strontium yttrium oxide (SrY2O4) (space group Fd-3m, no. 227) | DFT (PBEsol) | ν_VRH: 0.344 | polycrystalline longitudinal sound velocity: 5.997 km/s | speed of sound (shear waves, polycrystal): 2.928 km/s | θD from elastic constants: 385.9 K; vs measured: SrY2O4 (Pnma): longitudinal speed of sound 6.175 km/s (polycrystal, 99% dense, ultrasonic pulse-echo), transverse speed of sound 3.479 km/s (polycrystal, 99% dense, ultrasonic pulse-echo), Debye temperature 471 K (polycrystal, from elastic constants, from room-temperature sound velocities, ultrasonic pulse-echo)
PdTl2Cl6 (space group Fm-3m) | optB88-vdW | ν_VRH: 0.309 | polycrystalline longitudinal sound velocity: 2.649 km/s | speed of sound (shear waves, polycrystal): 1.392 km/s | θD from elastic constants: 156.3 K
Ta3Pd (space group Pm-3n, no. 223) | EAM (force field) | ν_VRH: 0.376 | polycrystalline longitudinal sound velocity: 4.064 km/s | speed of sound (shear waves, polycrystal): 1.813 km/s | θD from elastic constants: 230.9 K
ZrNbMoIr (space group F-43m, no. 216) | HSE06 hybrid DFT | ν_VRH: 0.297